First-principles data

PBE predicts that orthorhombic BaMn2Zn3 [Cmcm] has a maximum site-projected spin moment of 3.370 μ_B.

PBE+U predicts that tetragonal BaMn2B2O6 [I4/mcm] has a maximum site-projected spin moment of 4.600 μ_B.

r2SCAN predicts that tetragonal Na2LiNiO3 [P4_2/mnm] has a maximum site-projected spin moment of 0.740 μ_B.

PBE+U predicts that tetragonal Gd2MnIn2Ga6 [P4/mmm] has a maximum site-projected spin moment of 6.920 μ_B.

PBE+U predicts that Fe2NiAs2O8 [P21/c] has a maximum site-projected spin moment of 3.750 μ_B.

r2SCAN predicts that CdMnTiO4 [Imma] has a maximum site-projected spin moment of 4.460 μ_B.

r2SCAN gives K2Co2ZrO6 [C2/m] a maximum site-projected spin moment of 2.850 μ_B.

PBE predicts that monoclinic In2V2O3S3 [C2] (spins alternating (010) planes) has a maximum site-projected spin moment of 1.192 μ_B and a relative energy vs. FM start of 65.94 meV per V atom.

PBE+U predicts that monoclinic Rb6Mn2O5 [C2/m] has a maximum site-projected spin moment of 4.420 μ_B.

PBE predicts that monoclinic Cu2CdZnO4 [Cm] has a maximum site-projected spin moment of 0.393 μ_B.

PBE+U gives orthorhombic Be2CrO4 [Pbam] a maximum site-projected spin moment of 2.080 μ_B.

PBEsol+U predicts that FeGaO3 [R32] has a maximum site-projected spin moment of 4.232 μ_B. Measurements on FeGaO3 (Pna21) find an ordered moment of 4.5 μB (for Fe, Fe2 site).

r2SCAN gives orthorhombic Sr4TiCr2O10 [Imm2] a maximum site-projected spin moment of 2.020 μ_B.

r²SCAN+rVV10 gives orthorhombic MnHfO2Br2 [Cmm2] a maximum site-projected spin moment of 4.480 μ_B.

r2SCAN gives hexagonal Co2InGaO5 [P6_3/mmc] a maximum site-projected spin moment of 2.650 μ_B.

TASK gives ilmenite-type cobalt metastannate (on the lattice of MnSnO3) a maximum site-projected spin moment of 2.698 μ_B.

PBE+U predicts that tetragonal K4CuFeF8 [P4/mmm] has a maximum site-projected spin moment of 3.820 μ_B.

PBE+U gives orthorhombic BaCrB3O7 [Cmme] a maximum site-projected spin moment of 2.950 μ_B.

LDA predicts that monoclinic Ba2LaRuO6 [C2/m] has a maximum site-projected spin moment of 1.867 μ_B. In experiments on it, the ordered moment is 1.96 μB (for Ru, give or take 0.1, by neutron diffraction).

optB86b-vdW+U gives monoclinic MnHg2Te3 [Cm] (+1.5% shear strain between [010] and [001]) a maximum site-projected spin moment of 4.415 μ_B.

rSCAN gives cubic europium titanate (+2.4% biaxial strain in the (110) plane) a maximum site-projected spin moment of 6.432 μ_B.

PBE predicts that tetragonal LaGdCuO4 [I4mm] (+0.75% biaxial strain in the (001) plane) has a maximum site-projected spin moment of 6.768 μ_B, a total energy per atom referenced to zero strain of 1.479 meV per atom and an average in-plane stress (tensile positive) of 2.523 GPa.

PBE gives rhombohedral Mn3TeO6 (manganese orthotellurate) [R-3] (+1% biaxial strain in the (0001) plane) (remark: not the ground state) a maximum site-projected spin moment of 4.463 μ_B, a total energy per atom referenced to zero strain of 1.269 meV per atom and an average in-plane stress (tensile positive) of 1.814 GPa.

r2SCAN gives tetragonal Sr5Mn2SbO10 [I4/mmm] a maximum site-projected spin moment of 3.350 μ_B.

PBE predicts that orthorhombic V7Fe2Au2Ga [Pmmm] has a maximum site-projected spin moment of 1.970 μ_B.

PBEsol gives monoclinic Li2CoNiO4 [C2/m] (remark: doubtful) a maximum site-projected spin moment of 0.803 μ_B.

r2SCAN predicts that monoclinic Ba3VRhO6 [C2/c] has a maximum site-projected spin moment of 1.790 μ_B.

HSE06 predicts that cubic MnFCl [F-43m] (remark: not the ground state) has a maximum site-projected spin moment of 4.621 μ_B.

r2SCAN gives orthorhombic Bi2Co2Ga2O9 [Pbam] a maximum site-projected spin moment of 0.000 μ_B.

r2SCAN gives ZnFe2Al2O7 [C2/c] a maximum site-projected spin moment of 4.060 μ_B.

PBE+U gives FeAu2F8 [P21/c] a maximum site-projected spin moment of 3.810 μ_B.

PBEsol gives Fe3Pd2 [I4/mmm] a maximum site-projected spin moment of 2.793 μ_B.